Hf2Ag in I4/mmm, tetragonal was studied in DFT (LDA), where its density of states within about 0.2 eV of the Fermi energy equals 0.441 states/eV per atom and its average band velocity magnitude at EF equals 4.564 10⁵ m/s.

Within DFT (r2SCAN), V2Mn3 in I4/mmm (on the lattice of V2Ru3) (remark: doubtful) is found to have a density of states within about 0.2 eV of the Fermi energy of 0.721 states/eV per atom, a spin polarization near the Fermi level of -23.18 % and a maximum local spin moment of 3.318 μ_B.

Sr2LaTaO6 in C2/m, monoclinic was studied in DFT-PBEsol, where its isotropic aggregate VS equals 2.700 km/s and its θD from elastic constants equals 366.5 K.

Within DFT (r2SCAN), InN in F-43m, cubic is found to have a mean atomic volume of 15.7 Å³/atom. Experimentally, InN (P63mc) has a volume of 15.39 Å³/atom (diffraction).

Fr2SnCl4 in I4/mmm, tetragonal was studied in DFT-PBEsol, where its formation energy from the elements equals -1.59 eV per atom.

Ta2Nb2Ru in I4/mmm, tetragonal was studied in DFT-PBEsol, where its lowest optical phonon frequency at Γ (imaginary shown as negative) equals 87.29 cm^-1, its basal-plane resistivity due to electron-phonon scattering at 300 K equals 8.625 uOhm cm, its 300 K lattice-scattering resistivity along c equals 21.28 uOhm cm, its λep equals 0.337 and its mean free path le of conduction electrons at 300 K equals 10.10 nm.

Hf2ZrVN4 in P3m1, trigonal was studied in DFT-PBEsol, where its formation energy from the elements equals -1.59 eV per atom.

Within PBEsol+DMFT, Zr2TaRh in Cmmm, orthorhombic is found to have a computed bandgap energy of 0.00 eV.